Within r2SCAN+rVV10, 2H-SnS$_2$ is found to have a calculated max. energy gap near E$_F$ of 1.731 eV and a calculated HOMO-LUMO gap of 1.731 eV. In the lab, it shows a band gap of 2.3 eV (hexagonal).

Te substituting for Cl (2-fold site) in NbCl3I in C2/m (1 in 18) was studied in LC-ωPBE (remark: doubtful), where its calculated max. energy gap near E$_F$ equals 5.546 eV.

t-ZrO$_2$ was studied in HSE06, where its calculated max. energy gap near E$_F$ equals 5.713 eV and its calculated HOMO-LUMO gap equals 5.713 eV. In the lab, ZrO2 (P42/nmc) shows a band gap of 5.8 eV (tetragonal).

NbS3-I in P-1 was studied in LDA, where its calculated max. energy gap near E$_F$ equals 0.222 eV and its calculated HOMO-LUMO gap equals 0.222 eV. Experimentally, it has a band gap of 1.0 eV (photoconduction edge).

The point defect Se$_\text{O}$ in cubic CaSiO$_3$ perovskite (1 out of 24) was studied in HSE06, where its calculated max. energy gap near E$_F$ equals 3.953 eV and its calculated HOMO-LUMO gap equals 3.953 eV.

The point defect V$_\text{P}$[0] (7-fold site) in Ca$_2$Mg$_2$CuP$_3$ in #194 (48 atoms per supercell) was studied in RS-DDH (remark: doubtful: the moment doesn't fit the electron count, so bands are partly filled on this k-mesh), where its calculated max. energy gap near E$_F$ equals 0.649 eV, its calculated HOMO-LUMO gap equals 0.000 eV, its net magnetic moment of the simulation cell (spin only) equals 0.500 μB and its maximum site-projected spin moment equals 0.027 μB.

orthorhombic SiS$_2$ was studied in TM, where its calculated max. energy gap near E$_F$ equals 3.043 eV and its calculated HOMO-LUMO gap equals 3.043 eV.

Within rVV10, the point defect V$_\text{O}$[0] (next to 1 Mg and 3 Sn) in MgCdSn$_4$O$_6$ in #8 (36 atoms per supercell) (remark: doubtful: the cell isn't fully relaxed) is found to have a calculated max. energy gap near E$_F$ of 0.822 eV and a calculated HOMO-LUMO gap of 0.391 eV.

Ba2Sc2O5 in P4/mmm was studied in AM05, where its calculated max. energy gap near E$_F$ equals 1.654 eV and its calculated HOMO-LUMO gap equals 1.654 eV.

Within LDA, Cs2RbAlCl6 in Fm-3m is found to have a calculated max. energy gap near E$_F$ of 4.352 eV and a calculated HOMO-LUMO gap of 4.352 eV.

Within HSE06, the point defect As$_\text{Te}$ in Cu$_2$CdSiS$_2$Te$_2$ in #5 (1 out of 8) is found to have a calculated max. energy gap near E$_F$ of 1.529 eV and a calculated HOMO-LUMO gap of 0.000 eV.

The point defect Au$_\text{Mg}$ in double perovskite MgLa$_2$GeO$_6$ (1 out of 7) was studied in r2SCAN+rVV10, where its calculated max. energy gap near E$_F$ equals 2.813 eV and its calculated HOMO-LUMO gap equals 0.000 eV.